First-principles data

Q: What does r2SCAN give for ScRhGe [P-62m]?
A: The modulus of rigidity is 79 GPa and the Young's modulus is 202 GPa.

Task: estimate the PBEsol result for the (11-20) surface of Ta₂CuGa₃ [P6₃/mmc, no. 194].
Answer: work function 4.5 eV

Task: estimate the r2SCAN result for ZrTa3C4 [C2/m].
Answer: modulus of rigidity 220 GPa and Young's modulus 534 GPa

Task: estimate the r2SCAN result for digold trioxide [Fdd2, no. 43].
Answer: ΔH_f -0.1 eV/atom
As measured, Au2O3 (Fdd2) has a formation enthalpy of -13 kJ/mol (by differential scanning calorimetry).

Task: estimate the r2SCAN+rVV10 result for HfZr₂N [C222₁, no. 20].
Answer: net magnetic moment μ 0.0 μB per atom

Q: What does r2SCAN+rVV10 give for NaNd₅Se₈ [I-4, no. 82] (remark: 4f moments left out)?
A: The net magnetic moment μ is 0.0 μB per atom.

Task: estimate the LDA result for orthorhombic MnAl₆.
Answer: ρ 3.52 g cm⁻³, E_hull (compound itself excluded from the hull) -19 meV atom⁻¹ and density of states at the Fermi level 0.27 per eV per atom
When it is measured, the density is 3.3065 g/cm³ (single crystal, contains slight Zn, Zn0.03Mn0.96Al6, X-ray density).

Task: estimate the r2SCAN result for B20 ruthenium monosilicide.
Answer: elongation of the equilibrium morphology 1, flatness of the crystal's equilibrium form 1, weighted surface energy of the Wulff shape 2.347 J/m² and energy of formation of a 5 nm nanocrystal -0.419 eV/atom